LiZrRhSn [#216] by BEEF-vdW => E$_f$ -0.7 eV atom⁻¹
Sr2ScSbO6 [I4/m], +0.8% biaxial strain in the (110) plane by DFT (PBEsol) (remark: without LO-TO splitting) => highest Γ-point phonon frequency 754 cm-1
TiTa$_2$Ru$_5$Al$_2$ [#123] by r2SCAN meta-GGA => E$_f$ -0.7 eV atom⁻¹
irarsite (IrAsS) [#198] by PBE0-1/3 => theoretical bandgap 3.9 eV
Ge$_2$C [#44] by PET-MAD-S 1.6 (machine-learned potential) => V/N 15 Å³/atom
SrZn2F6 [C2/m] by SevenNet-0+D3(BJ) (machine-learned potential) => V/N 15 Å³/atom
Mo6PtCu [Pm-3] by DFT (PBEsol) => E$_f$ 0.0 eV atom⁻¹
KRb2Cu3As2 [R-3m, no. 166] by HISS => electron effective mass m* 0.46 mₑ
Na$_2$PdF$_6$ [#164] by SevenNet-l3i5 (machine-learned potential) => E$_f$ -2.0 eV atom⁻¹
ZrSnPtS4Se2 [Cm] by SCAN+rVV10 => V/N 23 Å³/atom
AgSr$_2$Br$_5$ [#15] by PET-OMat-S (machine-learned potential) => V/N 31 Å³/atom
Pd$_5$Ge$_2$Si$_3$ [#123] by r2SCAN meta-GGA => D(E) averaged from about 0.2 eV below to about 0.2 eV above E$_F$ 0.406 states/eV per atom
ZnGa$_2$GeN$_4$ [#6] by r2SCAN meta-GGA => static ε$_r$ 10
Sr2CdO3 [I4/mmm] by HSE06 hybrid DFT => V/N 16 Å³/atom
NaMgCuSe$_2$ [#13] by DFT (PBEsol) => bulk modulus 26 GPa
AgLiAl2Se4 [I-4] by SOGGA => E$_f$ -0.8 eV atom⁻¹
rock-salt lead telluride, uniaxial ε_[110] = +2.25%, ε$_⊥$ = 0 by r2SCAN meta-GGA => theoretical lowest direct bandgap 1.093 eV; vs experiment: unstrained PbTe (rocksalt, Fm-3m): smallest direct gap 0.32 eV (300 K, direct)
Y$_3$FeSb [#221] by PET-OMat-S (machine-learned potential) => lowest q = 0 optical phonon frequency ν$_{opt}$ (minus sign if imaginary) 62.49 cm-1
Mg$_2$SeTe [#156], +2.25% shear, axes [0001] and [1$\bar{1}$00] by GLLB-SC => theoretical bandgap 3.7 eV
KCoO2 [P4/nmm] by HSE06 hybrid DFT (remark: not the ground state) => V/N 14 Å³/atom; vs experiment: volume 14.36 Å³/atom (diffraction)
ScPdAg [#63], +3% shear, axes [010] and [100] by HSE06 hybrid DFT => theoretical bandgap 0.0 eV
AuAlTe2 [I-42d] by r2SCAN meta-GGA => theoretical bandgap 0.7 eV
TaPt$_6$Al [#123] by EAM (force field) => V/N 15 Å³/atom
Y$_2$GaAlC [#123] by PET-OMat-S (machine-learned potential) (remark: without LO-TO splitting) => highest Γ-point phonon frequency 806 cm-1